{"formula": "PtSSe", "case": "2D sheet, bilayer, parallel stacking, S over S", "xc": "r²SCAN", "calculated band gap [eV]": 0.46}
{"formula": "TaAsP", "sg": "No. 10", "case": "periodic 1/1 multilayer", "xc": "HSE06", "remark": "doubtful: the step to a band edge, which was taken from another method's bands, may not hold here", "calculated band gap [eV]": 0.00}
{"formula": "Sb2SeTe2", "case": "2D sheet, bilayer, one layer rotated by 180°, Te directly above Se", "xc": "HSE06@PBE", "calculated band gap [eV]": 0.66}
{"formula": "ordered Zr0.5Ti0.5O2", "sg": "No. 18", "expt.": "Zr0.5Ti0.5O2 (alloy, Pbcn): band gap = 3.65 eV (diffuse reflectance at room temperature)", "xc": "GW (G0W0 from PBE)", "calculated band gap [eV]": 4.35}
{"formula": "TiGeSi", "sg": "No. 22", "xc": "optB88-vdW", "calculated band gap [eV]": 0.00}
{"formula": "ordered Cd0.5Mg0.5Te", "sg": "No. 122", "xc": "HSE06@PBE", "calculated band gap [eV]": 2.34}
{"formula": "MoSTe", "sg": "No. 186", "xc": "GW (G0W0 from PBE)", "calculated band gap [eV]": 0.66}
{"formula": "ordered Sc0.5Ga0.5N", "sg": "No. 12", "xc": "PBE", "calculated band gap [eV]": 1.19}